Calculated properties

| Crystal | Symmetry | System | Method | Remark | Result | expt. |
|---|---|---|---|---|---|---|
| GeO2 | Ibam | at 6 GPa | rVV10 | doubtful: it relaxed to a cell whose proportions differ from the given one's by over 8%; without LO-TO splitting | maximum zone-center phonon frequency (no LO-TO splitting) 760 1/cm | GeO2 (rutile-type, P42/mnm) at ambient pressure: highest zone-centre phonon 873 cm⁻¹ (300 K, micro-Raman spectroscopy) |
| orthorhombic VMo₅ | No. 65 | - | HSE03 | - | cell volume per atom 15.0 Å^3/atom | - |
| cubic CsInCl₃ | No. 225 | - | DFT-r2SCAN | - | cell volume per atom 33.2 Å^3/atom | - |
| tetragonal Rb₂AsI₅ | No. 107 | - | MGGAC | - | calculated minimum vertical band gap 2.703 eV | - |
| tetragonal Sc₃PdAg₂ | No. 123 | - | PET-OMat-S (machine-learned potential) | - | formation enthalpy -0.49 eV per atom | - |
| trigonal ordered MgS₀.₅Te₀.₅ | No. 156 | - | GAM | - | cell volume per atom 28.7 Å^3/atom | - |
| tetragonal TiZr₂Si₂ | No. 127 | lattice fixed to that of TiTa₂Si₂ | DFT-PBEsol | - | average DOS within approximately ±0.2 eV of the Fermi level 0.855 states/eV per atom | - |
| orthorhombic ordered Mg₀.₅Cd₀.₅Se₀.₇₅S₀.₂₅ | No. 44 | - | DFT-PBEsol | - | S-wave velocity of the polycrystalline material 2.663 km s⁻¹; Debye temperature derived from elastic moduli 321.3 K | - |